- germanium disulphide (GeS2) [I-42d, #122], biaxial ε∥ = +2.4%, (110) plane: rev-vdW-DF2 (remark: doubtful: it relaxed to a cell whose proportions differ from the given one's by over 8%) calculated band gap 2.16 eV [measured: unstrained GeS2 (amorphous, glass): optical gap 3.2 eV (approximate)]
- YPd2Al [P63/mmc, #194], pressurized to 12 GPa: PBEsol softest optical mode frequency at q = 0 (negative if unstable) 86.89 cm^-1
- K2Li2SeTe [P4mm]: PBEsol GH 14.35 GPa, Young's modulus E in the Hill approximation 35.84 GPa, second-order elastic constant C11 47.53 GPa, second-order elastic constant C12 8.75 GPa, second-order elastic constant C13 16.24 GPa
- CsPbBiCl6 [P312]: PBEsol atomic volume 38.2 Å3/atom
- Ga4AlP5 [Imm2, #44]: HSE06 calculated band gap 2.28 eV
- NaH3N3C3O3Cl [R3m, #160]: HSE06 calculated band gap 6.40 eV
- rubidium hexafluorotantalate(V) (RbTaF6) [Fm-3m, #225], under uniaxial strain of +2% in the [001] direction: PBEsol atomic volume 26.6 Å3/atom
- Sr2Zn [I4/mmm, #139]: r2SCAN+SOC ΔEf -0.13 eV per atom
- SrCa2SSe2 [Immm, #71], biaxial ε∥ = -3.6%, (001) plane: vdW-DF3-opt1 softest optical mode frequency at q = 0 (negative if unstable) 108.7 cm^-1
- ZrCu2Ni2Ga [Imm2], -1% biaxial strain in the (001) plane: PBEsol atomic volume 12.9 Å3/atom
- LiYTe2 [R3m, #160]: HSE06+D3(BJ) (remark: without LO-TO splitting) highest-frequency Γ mode without LO–TO splitting 324 cm^-1
- plumbic oxide (PbO2) [C2/m, #12], pressurized to 12 GPa: r2SCAN+SOC electronic density of states near the Fermi level (within about 0.2 eV) 0.163 states/eV per atom
- SrPtO3 [Cmcm]: GAM (remark: doubtful) orientationally averaged effective hole mass (harmonic average) 2.194 m₀
- Ga2AlSb3 [Pmm2, #25]: r2SCAN atomic volume 29.1 Å3/atom
- PF3 [Ama2], at 2 GPa: rVV10 (remark: without LO-TO splitting) highest-frequency Γ mode without LO–TO splitting 776 cm^-1
- ScWB2 [Amm2, #38]: LDA (VWN) electronic density of states near the Fermi level (within about 0.2 eV) 0.353 states/eV per atom, mean Fermi speed 4.638 10⁵ m/s
- Mg2Cd3S3Se2 [R3m]: BLYP Debye temperature from elastic wave velocities 239.4 K
- NbS2 [R-3m]: LDA atomic volume 18.4 Å3/atom
- Ga3SeS [P2/m]: r2SCAN+SOC ΔEf -0.34 eV per atom
- CdMgSSe [R3m, #160], biaxial ε∥ = -0.75%, (0001) plane: r2SCAN strain-induced change in total energy 0.860 meV per atom, average in-plane stress (tensile positive) -0.719 GPa
- V2GaC [R3m, #160]: LAK atomic volume 12.1 Å3/atom
- TiV3Ru4 [Im-3m, #229]: r2SCAN spin polarisation near the Fermi level 59.64 %, highest spin moment of any atom 0.963 μ_B
- Ta5Fe [P4/mmm], +2.4% biaxial strain in the (100) plane: PBEsol+DMFT calculated band gap 0.00 eV
- BeCu2Cl4 [I-42m, #121], pressurized to 16 GPa: GFN1-xTB (tight binding) (remark: doubtful: it relaxed to a cell whose proportions differ from the given one's by over 8%) calculated band gap 3.16 eV
- Zr2InAl [I-4m2, #119]: r2SCAN phonon contribution to the basal-plane electrical resistivity at 300 K 48.06 uOhm cm, ρph(300 K) along c 29.51 uOhm cm, electron-phonon coupling constant λ 0.248, electronic MFP λe (T = 300 K) 7.897 nm
- Sr3ZnMg3Si2 [P-62m, #189]: r2SCAN mass per unit volume 3.230 g/cm³, mean nearest-neighbour distance 3.009 Å, length of lattice vector a 7.554 Å, unit-cell edge length c 4.757 Å, avg. NN distance at the Mg site (12 neighbors) 3.324 Å
- rock-salt AgCl [Fm-3m], +1.6% uniaxial strain along [111], other dimensions held: r2SCAN strain-induced change in total energy 0.973 meV per atom, uniaxial stress (+ tensile, − compressive) 0.907 GPa
- In2Al4N3Sb3 [P3m1, #156]: HSE06 electronic density of states near the Fermi level (within about 0.4 eV) 0.130 states/eV per atom
- Ba2CaSe3 [P-3m1, #164]: LDA (remark: doubtful: it includes the strain energy of another functional's geometry) ΔEf -2.03 eV per atom
- SrYIr4 [F-43m, #216]: PBEsol (remark: doubtful) electron-phonon coupling constant λ 1.820, electronic MFP λe (T = 300 K) 1.359 nm
- molybdenum monophosphide (MoP) [P-6m2, #187], under uniaxial strain of +2.4% in the [1-100] direction: LDA (remark: without LO-TO splitting) highest-frequency Γ mode without LO–TO splitting 419 cm^-1 [measured: unstrained MoP (P-6m2): highest zone-centre phonon 409 cm⁻¹ (single crystal, Raman at room temperature)]
- Y2AuO2 [I4/mmm, #139]: PBEsol electronic density of states near the Fermi level (within about 0.2 eV) 0.188 states/eV per atom, GH 36.61 GPa, Young's modulus E in the Hill approximation 97.18 GPa, second-order elastic constant C11 169.0 GPa, second-order elastic constant C12 78.12 GPa, second-order elastic constant C13 52.82 GPa